CsNdO₂ in No. 194, (112̄0) surface plane, top layer CsNdO₂, then CsNdO₂, from the bulk band edges by DFT (r2SCAN) (remark: 4f levels left out) -> conduction band minimum below the vacuum level -0.28 eV
NaInW2O8 in P2/c, (110) surface, ending in half a plane of O over half a plane of O, WO, In, half a plane of O and 2 O, from the bulk band edges by hybrid DFT (HSE06) -> conduction band minimum below the vacuum level 4.20 eV
GeS in No. 129, (100) surface plane, top layer GeS, then GeS, from the bulk band edges by r2SCAN+rVV10 -> conduction band minimum below the vacuum level 4.07 eV [measured: GeS (Pnma): electron affinity = 4.11 eV (photoemission ionisation energy minus band gap)]
LiNbF₆ in No. 148, (011̄2) surface plane, top layer F, then 2 F, from the bulk band edges by hybrid DFT (HSE06) -> conduction band minimum below the vacuum level 4.42 eV
SrCaNi(PO₄)₂ in No. 2, (011̄) surface plane, top layer 2 O, then O, from the bulk band edges by hybrid DFT (HSE06) -> conduction band minimum below the vacuum level 2.45 eV
MgGa₂V₃O₈ in No. 12, (100) surface plane, top layer Ga, then V₂O₄, from the bulk band edges by hybrid DFT (HSE06) -> conduction band minimum below the vacuum level 3.13 eV
Ba4Zr3TiO12 in P4/mmm, (100) surface, ending in Zr3TiO8 over Ba4O4, from the bulk band edges by hybrid DFT (HSE06) -> conduction band minimum below the vacuum level 3.33 eV
Ag₂Ga₂TeSe₃ in No. 5, (110) surface plane, top layer Te, then Ga, from the bulk band edges by hybrid DFT (HSE06) -> conduction band minimum below the vacuum level 4.35 eV